Calculated properties

Mg4In4Sn (Cm) by PET-OMAD-S (machine-learned potential) → average volume per atom 23.3 Å^3/atom
tetragonal Ta2Mn4GeSi (P4/mmm), at the lattice parameters of V2Mn4GeSi by hybrid DFT (HSE06) → K0 401 GPa
cubic Sc6MgZnO2 (Fm-3m), (110)-plane biaxial strain: -0.8% by HSEsol → electronic DOS in a window of about ±0.2 eV centered on the Fermi energy 0.388 states/eV per atom, strain energy Es 1.632 meV per atom, mean in-plane stress σ∥ (positive = tensile) -2.005 GPa
tetragonal AlGaSnBi2 (P4/nmm) by DFT (r2SCAN) (remark: doubtful: it includes the strain energy of another functional's geometry) → formation energy 0.25 eV per atom
monoclinic CuCdAlTe3 (Cm) by hybrid DFT (HSE06) → electron band mass 0.13 m_e
FeC6Si2N6 (P-3m1) by r2SCAN+rVV10 → lowest optical-branch frequency at the BZ center (negative for an imaginary mode) 78.47 cm⁻¹
monoclinic Ba2Mg4CoPt (Pm) by hybrid DFT (HSE06) → magnetic moment per atom 0.21 μB/atom
Hf3WCo2Ge3 (Amm2) by HLE17 → electronic DOS in a window of about ±0.2 eV centered on the Fermi energy 0.554 states/eV per atom
tetragonal Cs2GeBr4 (I4/mmm) by PET-MAD-S 1.6 (machine-learned potential) → G_VRH 6.66 GPa, Young's modulus (Voigt–Reuss–Hill average) 17.56 GPa, elastic stiffness coefficient c11 37.43 GPa, elastic stiffness coefficient c12 6.82 GPa, elastic stiffness coefficient c13 6.61 GPa, elastic stiffness coefficient c33 30.86 GPa
Sn5STe4 (R-3m) by MACE-MPA-0 (machine-learned potential) → formation energy -0.32 eV per atom
hexagonal vanadium(IV) telluride (P63mc) by r2SCAN+rVV10 (remark: doubtful) → average volume per atom 26.5 Å^3/atom; vs lab value: VTe2 (C2/m): volume 24.47 Å³/atom (diffraction)
CuSnSb2 (I-42d), +1.5% biaxial strain in the (001) plane by DFT (r2SCAN) → average volume per atom 29.8 Å^3/atom
γ′-tetracobalt nitride, P = 8 GPa by PET-OMat-S (machine-learned potential) → average volume per atom 9.9 Å^3/atom
orthorhombic Fe10Ga5Sn (Immm) by WC → calculated bandgap 0.00 eV
rhombohedral CsMoBr6 (R-3m) by DFT (r2SCAN) → largest local magnetic moment (spin contribution) 0.944 Bohr magnetons
hexagonal SbSeCl (P63mc) by HSE06+D3 → calculated bandgap 1.58 eV
BaPb5ZrO8 (Immm) by DFT (r2SCAN) → calculated bandgap 1.25 eV
CoTi2Se4 (C2/m) by BEEF-vdW → calculated bandgap 0.00 eV
orthorhombic CBr4N2S3 (Pna21), P = 1 GPa by r2SCAN+D4 → average volume per atom 22.4 Å^3/atom
orthorhombic Sc8C4S2TeSe (Imm2) by DFT (PBEsol) → formation energy -1.24 eV per atom
orthorhombic BaSr3Cd4Bi4S2 (Amm2) by DFT (r2SCAN) → electronic DOS in a window of about ±0.4 eV centered on the Fermi energy 0.315 states/eV per atom
Ta4Mo3 (C2/m), -1% biaxial strain in the (001) plane by SOGGA11 → electronic DOS in a window of about ±0.2 eV centered on the Fermi energy 0.687 states/eV per atom, strain energy Es 4.079 meV per atom, mean in-plane stress σ∥ (positive = tensile) -3.481 GPa
monoclinic Cu2CrSe4 (C2) by mBEEF → magnetic moment per atom 0.02 μB/atom
tetragonal BaAl2ZrO6 (P4/mmm) by HSEsol → calculated smallest valence-to-conduction band gap at the same k-point 3.526 eV